First-principles data

At the HSE06+D3 level, Br6F6GeS2 (P-3, no. 147) shows a calculated band-gap energy of 3.5 eV.

At the r2SCAN+D3 level, NaF (sodium fluoride) (Pm-3m, no. 221) shows a V/N of 11 Å³ per atom. Measurements on NaF (Fm-3m) find a volume of 12.44 Å³/atom (303 K, diffraction).

According to r2SCAN, Ag3S4Sb (P-43m, no. 215) has a volumetric mass density of 4.91 g cm⁻³, an energy relative to competing phases of 33 meV atom⁻¹ and an energy of cohesion of 3.03 eV/atom.

At the r2SCAN level, CoI4Tl2 (I-42m, no. 121) shows a formation energy per atom of -0.6 eV/atom.

At the r2SCAN level, Ir2K3O9Y (P63/mmc, no. 194) shows a max. atomic moment of 0.96 μB and a net magnetization of 0.00 T.

According to PBE, LaOsBN (P4/nmm) has a formation energy per atom of -0.8 eV/atom.

According to r2SCAN, Ba7S21Ta6 (C2/c, no. 15) has a V/N of 25 Å³ per atom.

At the r2SCAN+rVV10 level, F6MnU (R-3, no. 148) shows a formation energy per atom of -3.5 eV/atom.